First-principles data

DFT-r2SCAN gives orthorhombic CCr3Ge [Cmcm] a lattice constant a of 2.885 Å, a b-axis length of 10.46 Å and a lattice constant c of 7.615 Å.
DFT-HSE06 predicts that orthorhombic cesium gold telluride (CsAuTe) [Pmma] has a lattice constant a of 6.335 Å, a b-axis length of 5.432 Å, a lattice constant c of 7.365 Å, a crystal density of 5.995 g cm⁻³, a mean nearest-neighbour distance of 3.009 Å and a shortest interatomic distance of 2.610 Å. As measured, it has a = 6.211, b = 5.327, c = 7.172 Å (diffraction, on the paper's own axes).
DFT-r2SCAN predicts that S(P) in monoclinic ordered CdSiP0.5As1.5 [C2] (1 in 4) has a lattice constant a of 12.41 Å, a b-axis length of 5.853 Å, a lattice constant c of 5.882 Å, a mean distance between the dopant and its 4 nearest neighbours of 2.513 Å and a ΔV_atom/V_atom of 0.779 %.
DFT-r2SCAN predicts that orthorhombic tungsten molybdenum silicide (WMo2Si6) [Fmmm] has a lattice constant a of 4.534 Å, a b-axis length of 7.813 Å, a lattice constant c of 13.60 Å, a crystal density of 7.505 g cm⁻³, a mean nearest-neighbour distance of 2.584 Å and a shortest interatomic distance of 2.574 Å.
DFT-r2SCAN predicts that orthorhombic niobium platinum silicide (NbPtSi) [Pnma] has a lattice constant a of 6.465 Å, a b-axis length of 3.819 Å, a lattice constant c of 7.382 Å, a crystal density of 11.52 g cm⁻³, a mean nearest-neighbour distance of 2.486 Å and a shortest interatomic distance of 2.400 Å. As measured, it has a = 6.411, b = 3.817, c = 7.356 Å (powder XRD, on the paper's own axes).
DFT-r2SCAN predicts that Zr(Co) in C15 Co2Nb [Fd-3m] (6.25% Zr) has a lattice constant a of 6.769 Å, a mean distance between the dopant and its 6 nearest neighbours of 2.453 Å and a ΔV_atom/V_atom of 4.299 %.
DFT-r2SCAN predicts that rhombohedral K-Mg-Bi compound KMg4Bi3 [R-3m] has a lattice constant a of 4.819 Å, a lattice constant c of 38.29 Å, a crystal density of 4.937 g cm⁻³, a mean nearest-neighbour distance of 2.960 Å and an average distance between Mg and its 4 nearest neighbours of 2.981 Å.
DFT-HSE06 gives a substitutional vanadium impurity at the zirconium site (site 2 of 2) in triclinic yttrium zirconium oxide (Y4Zr3O12) [P-1] (1 in 6) a lattice constant a of 6.247 Å, a b-axis length of 6.337 Å, a lattice constant c of 6.523 Å, a mean distance between the dopant and its 6 nearest neighbours of 1.994 Å and a ΔV_atom/V_atom of -1.360 %.
DFT-r2SCAN predicts that rhombohedral cesium actinium sulfide (CsAcS2) [R-3m] has a lattice constant a of 4.480 Å and a lattice constant c of 24.36 Å.
DFT-r2SCAN predicts that orthorhombic ordered In0.5Ga0.5As0.75Sb0.25 [Pmm2] has a lattice constant a of 4.248 Å, a b-axis length of 8.464 Å and a lattice constant c of 6.018 Å.
DFT-r2SCAN predicts that NiAs-type ScTe has a lattice constant a of 4.165 Å and a lattice constant c of 6.870 Å. In the lab, it shows a = 4.12, c = 6.748 Å (NiAs type, 298 K).
DFT-HSE06 predicts that Mn(Sn) in orthorhombic strontium tin oxide (Sr2SnO4) [Cmce] (1 in 4) has a lattice constant a of 5.635 Å, a b-axis length of 12.49 Å, a lattice constant c of 5.679 Å, a mean distance between the dopant and its 6 nearest neighbours of 1.920 Å and a ΔV_atom/V_atom of -3.576 %.
r²SCAN+D3(BJ) gives Ta(Nb) (site 2 of 2) in trigonal ordered NbWS2.5Te1.5 [P3m1] (1 in 6) a lattice constant a of 3.370 Å, a lattice constant c of 26.02 Å, a mean distance between the dopant and its 3 nearest neighbours of 2.409 Å and a ΔV_atom/V_atom of 0.022 %.
DFT-r2SCAN predicts that monoclinic niobium tungsten aluminum nitride (NbW2AlN4) [Pm] has a lattice constant a of 5.376 Å, a b-axis length of 3.126 Å and a lattice constant c of 5.786 Å.
DFT-r2SCAN gives I(S) (next to 4 Cd) in rhombohedral ordered Cd0.75Hg0.25S0.5Te0.5 [R3m] (1 in 8) a lattice constant a of 4.460 Å, a lattice constant c of 43.56 Å, a mean distance between the dopant and its 4 nearest neighbours of 3.064 Å and a ΔV_atom/V_atom of 3.611 %.
DFT-PBEsol predicts that Pt(Rh) (site 2 of 3) in tetragonal Mg-Fe-Rh compound Mg4FeRh5 [P4/mmm] (20% Pt) has a lattice constant a of 3.069 Å, a lattice constant c of 15.32 Å, a mean distance between the dopant and its 14 nearest neighbours of 2.837 Å and a ΔV_atom/V_atom of 1.036 %.
DFT-HSE06 predicts that Cd(Ti) in karrooite (MgO5Ti2) (1 in 12) has a lattice constant a of 3.741 Å, a b-axis length of 9.767 Å, a lattice constant c of 10.08 Å, a mean distance between the dopant and its 6 nearest neighbours of 2.180 Å and a ΔV_atom/V_atom of 2.145 %.
DFT-r2SCAN gives Se(Ag) in α-AgGaO2 [R-3m] (1 in 7) a lattice constant a of 2.980 Å, a lattice constant c of 18.69 Å, a mean distance between the dopant and its 2 nearest neighbours of 2.080 Å and a ΔV_atom/V_atom of 0.112 %.
DFT-r2SCAN predicts that Ge(Zn) in tetragonal zinc vanadium oxide (ZnV2O4) [I41/amd] (1 in 4) (remark: not the ground state) has a lattice constant a of 5.996 Å, a lattice constant c of 8.352 Å, a mean distance between the dopant and its 4 nearest neighbours of 2.059 Å and a ΔV_atom/V_atom of 2.200 %.
DFT-r2SCAN gives monoclinic Sc-Hf-Mn compound ScHf2Mn9 [C2/m] (remark: doubtful: the cell may not be fully relaxed) a lattice constant a of 9.033 Å, a b-axis length of 5.215 Å and a lattice constant c of 8.550 Å.
DFT-r2SCAN predicts that Sc(Hf) (site 2 of 3) in orthorhombic Hf-Ru-Sn compound Hf5Ru6Sn [Immm] (10% Sc) has a lattice constant a of 4.548 Å, a b-axis length of 6.447 Å, a lattice constant c of 13.66 Å, a mean distance between the dopant and its 8 nearest neighbours of 2.812 Å and a ΔV_atom/V_atom of -0.401 %.
DFT-r2SCAN gives tetragonal tungsten oxide (WO3) [P-421m] a lattice constant a of 7.560 Å and a lattice constant c of 3.903 Å.
DFT-r2SCAN predicts that Se substituting for N (site 1 of 2) in Ti8N3O [C2/m] (1 in 9) has a lattice constant a of 9.627 Å, a b-axis length of 6.035 Å, a lattice constant c of 7.111 Å, a mean distance between the dopant and its 6 nearest neighbours of 2.363 Å and a ΔV_atom/V_atom of 3.708 %.
DFT-r2SCAN gives sulvanite-type Cu3TaTe4 a lattice constant a of 5.961 Å. As measured, it has a = 5.928 Å (powder, X-ray diffraction).